First-principles data

compound, space group, system, theory, remark, result, experimental value
barite-type BaBeF₄, -, -, the RPA on formation and cohesion (on r²SCAN's orbitals), -, E_coh (RPA) 5.21 eV atom⁻¹; RPA-calculated E_form -3.90 eV atom⁻¹, -
TiSb12O20, I23, (301) surface, DFT-r2SCAN, perhaps lowered by a distortion, E_surf 0.32 J/m^2, -
HfNi₅, F-43m, -, DFT-r2SCAN, -, enthalpy of formation -0.32 eV atom⁻¹, -
ThCr2Si2-type BaCo₂As₂, -, -, DFT-r2SCAN, -, magnetic moment per atom 0.00 Bohr magnetons per atom, -
SrSeO₄, I4₁/a, -, diffusion Monte Carlo on cohesion (with LDA's fixed nodes), -, DMC cohesive energy 4.42 eV atom⁻¹, -
La₂CuSn₆, Amm2, -, DFT-r2SCAN, -, average volume per atom 27.1 Å^3/atom, -
NaLi₈NSe₃, Pm-3m, -, DFT-r2SCAN, -, enthalpy of formation -1.10 eV atom⁻¹, -
ordered ZnGe₀.₅Si₀.₅N₂, P2₁, -, G0W0@HSE06, -, minimum direct energy gap E_g from HSE06-based G₀W₀ 4.74 eV; difference between the lowest direct and fundamental band gaps (E_dir − E_g) from G₀W₀ on top of HSE06 0.00 eV, -
ordered In₀.₇₅Al₀.₂₅P, I-42m, -, derived from G0W0@HSE06, -, E_g(G0W0) − E_g(HSE06) 0.24 eV, -
ordered K₀.₂₅Na₀.₇₅AlSiO₄, P2₁, -, r²SCAN+rVV10, -, shear modulus 43 GPa; Young's modulus of elasticity 102 GPa, "K0.25Na0.75AlSiO4 (nepheline, P63): shear modulus = 30.7 GPa (298 K, isotropic average)"
Fe3Co, P4/mmm, (101) surface, DFT-r2SCAN, -, E_surf 2.79 J/m^2, -
wurtz-kesterite Cu₂ZnSiS₄, -, -, the RPA on formation and cohesion (on r²SCAN's orbitals), -, E_coh (RPA) 3.60 eV atom⁻¹; RPA-calculated E_form -0.719 eV atom⁻¹, -
Ba₂V₂O₇, P-1, -, DFT-HSE06, -, calculated energy gap 5.15 eV, "band gap = 3.09 eV (powder, UV-visible absorption edge)"
spinel Cd₂GeO₄(110) slab, -, -, DFT-r2SCAN, -, ionization energy 5.94 eV, -
NbCoAl, Cmcm, -, DFT-PBEsol, -, shear modulus 95 GPa; Young's modulus of elasticity 247 GPa, -
Ba₂NF, R-3m, -, r²SCANh, -, calculated lowest direct bandgap 1.80 eV; calculated band gap with SOC 1.79 eV; density 5.58 g/cc; E_hull (compound itself excluded from the hull) 0 meV atom⁻¹, -
Hf3Cu4, I4/mmm, -, DFT-r2SCAN, -, average volume per atom 15.9 Å^3/atom, -
Sr₃AlN₃, P6₃/m, -, DFT-HSE06, -, calculated lowest direct bandgap 1.41 eV, -
hexagonal CoO, -, -, r²SCAN+U+rVV10, -, maximum local moment m_max 2.45 Bohr magnetons; saturation magnetization 0.00 T; FM stabilisation energy against the most favourable competing order -59 meV per magnetic atom, "CoO (Fm-3m): ordered moment = 3.8 μB (for Co, bulk)"
P₄Se₅(011) slab, Pna2₁, -, r²SCAN+D4, -, E_surf 0.17 J/m^2, -
ZrSbSe, Immm, -, HSE06+D3, -, bulk modulus calculated with the HSE06 hybrid functional 99 GPa; G_HSE06 63 GPa; HSE06 Young's modulus 156 GPa; ratio of bulk modulus K to shear modulus μ 1.56; modulus of rigidity for the most compliant shear plane and direction 39.7 GPa, -
arsenopyrite (FeAsS), -, -, PBEsol+DMFT at 600 K with a fixed double counting, -, magnetic-ion contribution to the states at the poorer edge of the DMFT gap (0 if there is no gap or a wide band sets it) 0.00 %, -
CaRh, Cmcm, (100) surface, DFT-r2SCAN, -, work function φ 2.20 eV, -
Ti₅As₃, P6₃/mcm, -, DFT-r2SCAN, -, average volume per atom 15.9 Å^3/atom, -
cubic Mg₂Ge, -, -, the RPA on formation and cohesion (on r²SCAN's orbitals), -, RPA-calculated E_form -0.38 eV atom⁻¹; E_coh (RPA) 2.58 eV atom⁻¹, "formation enthalpy = -115.2 kJ/mol, or -0.398 eV/atom (cubic, 298 K)"
Zr₄IrGa, P4/mcc, -, DFT-r2SCAN, the magnetic order is undecided, magnetic moment per atom 0.00 Bohr magnetons per atom, -
SrCu3Ga2, Cmcm, -, DFT-r2SCAN, -, enthalpy of formation -0.26 eV atom⁻¹, -
antifluorite K₂SnCl₆, -, -, r²SCAN+rVV10, -, K_0 20 GPa, bulk modulus = 14.3 GPa
Y₅Ge₃(10-12) slab, P6₃/mcm, -, DFT-r2SCAN, -, E_surf 1.16 J/m^2, -
ε-Fe₅Al₈, -, -, DFT-r2SCAN, -, shear modulus 55 GPa; Young's modulus of elasticity 144 GPa, -
FePd₅As, P4/mmm, -, DFT-r2SCAN, -, calculated energy gap 0.00 eV, -
Cu2Sb-type MnAlGe, P4/nmm, -, DFT-r2SCAN, -, maximum local moment m_max 2.56 Bohr magnetons; saturation magnetization 0.62 T; Fermi-level spin polarization magnitude 45 %; FM stabilisation energy against the most favourable competing order 24.3 meV per magnetic atom, "ordered moment = 1.4 μB (powder, for Mn, neutron diffraction), saturation magnetisation = 0.36 T"